BaAg2O2 (P-3m1, trigonal) was studied in GGA-PBEsol (remark: doubtful), where its DOS within ~0.2 eV of EF equals 0.057 states/eV per atom. In5PAs4 (I-4) (-1% uniaxial strain along [100]) was studied in GFN1-xTB (tight binding), where its average volume per atom equals 28 Å3/atom. Within r²SCAN, HfGeN2 (C2/m, monoclinic) is found to have a calculated bandgap energy of 0.9 eV. Within GGA-PBEsol, Cs4LiFeBr8 (P4/mmm) (+4.5% biaxial strain in the (001) plane) is found to have a magnetic moment of 0.2 μ_B/atom. zircon-type ZrSiO4 (-1.5% uniaxial strain parallel to [110]) was studied in GGA-PBE, where its average volume per atom equals 11 Å3/atom. Experiment gives unstrained ZrSiO4 (I41/amd) a volume of 10.88 Å³/atom (diffraction). Within GGA-PBE, Fe2Ni (P-3m1) (+2% biaxial strain in the (0001) plane) is found to have a DOS within ~0.2 eV of EF of 1.061 states/eV per atom, an average vF of 2.753 10⁵ m/s, a spin polarization near the Fermi level of -69.84 %, a maximum spin magnetic moment on a single atom of 2.612 μB and a mean in-plane normal stress in the tension-positive convention of 5.539 GPa. Al3B5N8 (Pmm2, orthorhombic) (at 3 gigapascals) was studied in LDA, where its average volume per atom equals 9 Å3/atom. BaCo2AsPO8 (R3, rhombohedral) (-1% biaxial strain parallel to (0001)) was studied in GGA-PBE, where its lattice constant a equals 4.854 Å, its unit-cell parameter c equals 24.79 Å, its crystal density equals 4.818 g cm⁻³, its average nearest-neighbor distance ⟨dNN⟩ equals 1.799 Å, its d_min(Co–first shell) equals 2.054 Å and its largest Co–ligand distance in the first coordination shell equals 2.113 Å. anti-NiAs-type NbN was studied in GGA-PBEsol, where its average volume per atom equals 11 Å3/atom. Measurements on it find a volume of 10.55 Å³/atom (diffraction). Within GGA-PBEsol, AuS (F-43m, cubic) is found to have an average volume per atom of 22 Å3/atom. C15 HfNi2 (Fd-3m) was studied in LDA, where its Fermi-level density of states equals 0.683 states/eV per atom. In2AlPSb2 (C2/m, monoclinic) (at 2 gigapascals) was studied in GGA-PBE, where its lattice constant a equals 6.095 Å, its cell length b equals 5.790 Å, its unit-cell parameter c equals 17.18 Å, its crystal density equals 5.820 g cm⁻³, its average nearest-neighbor distance ⟨dNN⟩ equals 2.651 Å and its d_min(In–first shell) equals 2.727 Å. Within GGA-PBE, ordered Ga0.6Al0.4Sb (R3m, rhombohedral) is found to have an average volume per atom of 30 Å3/atom. Mo2SeTe3 (P3m1) (+1.2% biaxial strain in the (0001) plane) was studied in LDA, where its hole conductivity effective mass (directional harmonic mean) equals 1.187 m_e. Within GGA-PBE, BaHfAu8Sb4 (C2/m, monoclinic) is found to have an average volume per atom of 23 Å3/atom. ordered W0.5Mo0.5Se2 (P-3m1, trigonal) was studied in optB86b-vdW, where its average volume per atom equals 21 Å3/atom.